DFT results

KYGeS4 (P21)
functional: HSE06
calculated E_g (direct): 3.55 eV
measured: band gap 3.15 eV

K3SbSe3 (P213)
functional: r2SCAN+rVV10
mean atomic volume: 32.7 Å³ per atom
measured: volume 33.51 Å³/atom (diffraction)

MnO (manganese oxide) (P42/mnm)
functional: r2SCAN+U
maximum spin polarization of the current over all directions: 0.0 %
maximal altermagnetic spin-splitting energy: 0.00 eV
average AM spin splitting: 0.000 eV
stabilization energy of the best altermagnetic state over the best non-altermagnetic state: -3.7 meV per magnetic atom

KMg(CO3)(HCO3)·H2O (P21)
functional: PBE0
calculated E_g (direct): 7.59 eV
density: 2.05 g/cm³
energy relative to competing phases: 24 meV per atom

SrGaSn (P63/mmc)
functional: PBE
mean atomic volume: 29.1 Å³ per atom
measured: volume 27.91 Å³/atom (diffraction)

Ca2NiWO6 (P21/c)
functional: r2SCAN+U
calculated E_g (direct): 3.44 eV

Be4B (beryllium boride) (P4/nmm)
functional: r2SCAN
mean atomic volume: 7.8 Å³ per atom
measured: volume 8.00 Å³/atom (diffraction)

MnF4 (manganese fluoride) (I4/mmm)
functional: r2SCAN
net spin moment: 0.00 μB per atom

KNaSe (P4/nmm)
functional: r2SCAN+rVV10
mean atomic volume: 28.3 Å³ per atom
measured: KNaSe (Pnma): volume 28.00 Å³/atom (diffraction)

LiCuO2 (C2/m)
functional: HSE06+D3
calculated energy gap: 2.39 eV

CoNbTe2 (cobalt niobium telluride) (P21/c)
functional: r2SCAN+rVV10
heat of formation: -0.37 eV atom⁻¹

NaNO3 (R3m)
functional: PBE
calculated energy gap: 2.66 eV

LaNF (C2/m)
functional: r2SCAN+rVV10
calculated energy gap: 0.87 eV

Cu2(CO3)Br2 (C2)
functional: r2SCAN+rVV10
maximum local magnetic moment: 0.58 μB
saturation magnetisation μ_0M_s: 0.00 T
energy of the lowest non-ferromagnetic order relative to the ferromagnetic state: -18 meV per magnetic atom

Ag2Ga3Cl13 (Cm), species: Li
functional: r2SCAN+rVV10
energy released on reaction with solid lithium: 4.34 eV per Li atom
mass of Li taken up in step 1 relative to initial sample mass: 0.7 %

KScSe2 (R-3m)
functional: DD-r2SCANH with spin-orbit coupling
calculated energy gap: 2.59 eV

Mg2Rh2Zn3Pb intermetallic (P63/mmc)
functional: r2SCAN
net spin moment: 0.00 μB per atom

LiFe3O6 (lithium iron oxide) (R3)
functional: r2SCAN
net spin moment: 0.00 μB per atom

Cs4HgBi2 intermetallic (P-3m1)
functional: r2SCAN+rVV10
net spin moment: 0.00 μB per atom

Sr2LaOsO6 (strontium lanthanum osmium oxide) (P21)
functional: r2SCAN
calculated energy gap: 1.42 eV

MgV2O4 (Imma), transition: Néel
functional: r2SCAN+U fit to orders
Curie–Weiss temperature Θ_CW from exchange parameters fitted to magnetic orderings: 45 K
measured: MgV2O4 (spinel, Fd-3m): Curie-Weiss temperature -750 K (approximate value)

Hf2FeBe3 intermetallic (P63/mmc)
functional: r2SCAN
mean atomic volume: 13.1 Å³ per atom

Cs3LiSn4 intermetallic (Cmcm)
functional: r2SCAN
heat of formation: -0.39 eV atom⁻¹

SrNbO2N (Ima2)
functional: r2SCAN+rVV10
calculated energy gap: 1.79 eV
measured: SrNbO2N (alloy, I4/mcm): band gap 1.9 eV (optical absorption edge)

Heusler UPd2Pb
functional: PBE
heat of formation: -0.25 eV atom⁻¹

Ba3Y2Fe3O12 (barium yttrium iron oxide) (R3)
functional: r2SCAN+U
mean atomic volume: 13.6 Å³ per atom

CsP3O8 (P1)
functional: r2SCAN
heat of formation: -2.25 eV atom⁻¹

Mn3Rh4As (manganese rhodium arsenide) (Im-3m)
functional: r2SCAN
maximum local magnetic moment: 3.92 μB
saturation magnetisation μ_0M_s: 1.46 T
magnitude of the spin polarization at the Fermi level: 87 %
energy of the lowest non-ferromagnetic order relative to the ferromagnetic state: 46 meV per magnetic atom

Re4CoOs2Ir (Amm2)
functional: r2SCAN
mean atomic volume: 13.8 Å³ per atom

Ba4HgCdP4 (Cm)
functional: r2SCAN+rVV10
density: 5.41 g/cm³
energy relative to competing phases: 7 meV per atom
cohesive energy E_c: 3.57 eV atom⁻¹

AgPI2F6 (P2/m)
functional: r2SCAN
mean atomic volume: 20.6 Å³ per atom

TiPtSi (titanium platinum silicide) (Pnma), treated as non-magnetic
functional: r2SCAN
mean atomic volume: 14.8 Å³ per atom